Calculated properties

## rutile ZnF2 (P42/mnm), -3% uniaxial strain along [001]
PET-OMat-S (machine-learned potential) results
strain energy: 3.914 meV atom⁻¹
uniaxial tensile stress (negative in compression): -3.413 GPa

## wurtzite InP (P63mc)
LDA results
atomic volume: 24.9 Å3/atom
experiment: InP (F-43m): volume 25.03 Å³/atom (diffraction)

## 4H-tin(IV) sulfide
HSEsol results
calculated lowest direct bandgap: 2.154 eV
experiment: SnS2 (CdI2 type (C6), P-3m1): smallest direct gap 2.88 eV (direct transition, optical absorption)

## aluminum monoselenide (AlSe) (#12)
LDA results
calculated lowest direct bandgap: 1.944 eV

## Zn3O2Te (Imm2)
MACE-MPA-0 (machine-learned potential) results
remark: without LO-TO splitting
ω_max(Γ): 376 cm^-1

## Mo3ReS8 (#6)
LDA+SOC results
electronic DOS in a window of about ±0.4 eV centered on the Fermi energy: 0.241 states/eV per atom

## ordered MnGa0.5Al0.5Ge (#99), -0.8% biaxial strain in the (110) plane
PBEsol results
total density of states (TDOS) at EF: 0.669 states/eV per atom
spin polarization near the Fermi level: -71.20 %
maximum local spin moment: 1.681 μ_B
strain energy: 1.923 meV atom⁻¹
mean biaxial stress (tension positive): -2.364 GPa

## ordered Ba0.5Sr0.25Ca0.25TiO3 (#139), +2% biaxial strain in the (110) plane
r²SCAN+rVV10 results
atomic volume: 12.4 Å3/atom

## ZrWN2 (#174)
SevenNet-l3i5 (machine-learned potential) results
remark: without LO-TO splitting
ω_max(Γ): 663 cm^-1

## ordered RuGe0.25Si0.75 (#146)
LDA results
remark: doubtful: it includes the strain energy of another functional's geometry
ΔEf: -0.56 eV per atom

## HfZrAs4 (Pmn21), +3% biaxial strain in the (100) plane
LDA results
atomic volume: 18.8 Å3/atom

## GeBeSeTe (#187)
rev-vdW-DF2 results
ρ_calc: 4.487 g/cm^3
mean nearest-neighbour distance: 2.437 Å
cell length a: 3.901 Å
c-axis lattice parameter: 16.19 Å
mean bond length between the Be site and its 3 nearest neighbours: 2.364 Å

## In2PAs (P3m1)
PBE0 results
calculated bandgap energy: 1.54 eV

## MnP-type FeP (Pnma), -3% biaxial strain in the (010) plane, other dimensions held
PBE results
maximum local spin moment: 0.561 μ_B
mean biaxial stress (tension positive): -18.61 GPa
experiment: unstrained FeP (Pnma): ordered moment 0.46 μB (for Fe, 4.2 K, Fe I site)

## GeSiN2O (P21), +1.2% biaxial strain in the (001) plane
HSE06@PBE results
calculated bandgap energy: 5.22 eV

## BaPbZr2O6 (#123)
PBE results
ρ_calc: 6.977 g/cm^3
mean nearest-neighbour distance: 2.269 Å
cell length a: 4.202 Å
c-axis lattice parameter: 8.398 Å
mean bond length between the Pb site and its 12 nearest neighbours: 2.965 Å